Calculated properties

formula & symmetry & system & experimental value & functional & mean atomic volume [Å³ per atom] \\
\hline
trigonal S3 Te1 W2 & P3m1 & - & - & PBE+D3(BJ) & 18.9 \\
TiSnSe4 & P2/m & at 4 GPa & - & DFT-LDA & 21.4 \\
spinel cadmium indate & Fd-3m & - & volume = 13.75 Å³/atom (diffraction) & PET-MAD-S 1.6 (machine-learned potential) & 13.9 \\
rhombohedral zinc orthotellurate (Zn3TeO6) & R3 & - & Zn3TeO6 (C2/c): volume = 11.32 Å³/atom (293 K, diffraction) & MACE-MPA-0 (machine-learned potential) & 11.2 \\
10H-ZnS & P63mc & +2.4% uniaxial strain along [0001] & unstrained ZnS (10-layer polytype, P63mc): volume = 19.76 Å³/atom (diffraction) & SevenNet-0 (machine-learned potential) & 20.5 \\
ScIn2GaO6 & R3 & +3% biaxial strain in the (0001) plane & - & GGA-PBE & 12.5 \\
Sn6Ge3Si & R3m & +0.8% biaxial strain in the (0001) plane & - & GGA-PBE & 31.4 \\
hexagonal Hf1 Ta3 & P-6m2 & - & - & DFT-LDA & 18.1 \\
rhombohedral Fe1 Pd1 & R-3m & - & - & MACE-MPA-0 (machine-learned potential) & 14.1 \\
rhombohedral Ag3 Au3 Sb2 & R3m & - & - & PET-OMat-S (machine-learned potential) & 20.1 \\
gallium antimonide-I & - & - & - & revPBE+D3(BJ) & 28.4 \\
orthorhombic O4 Si1 Sn1 & Cmmm & uniaxial strain ε = +0.8% along [100] & - & rigid-ion Morse (force field) & 10.1 \\
tetragonal Gd1 Pt1 Sn2 & P4/mmm & - & - & GGA-PBEsol & 21.5 \\
orthorhombic Ba1 Hf1 In1 Si2 & Cmmm & at a pressure of 1 GPa & - & PET-MAD-S 1.6 (machine-learned potential) & 23.7 \\
tetragonal F1 N2 Rb1 W1 & P4/mmm & - & - & r²SCAN & 13.7 \\
rhombohedral Co3 Ge2 S2 & R-3m & uniaxial strain ε = -2.4% along [0001] & - & PET-OMat-S (machine-learned potential) & 13.8 \\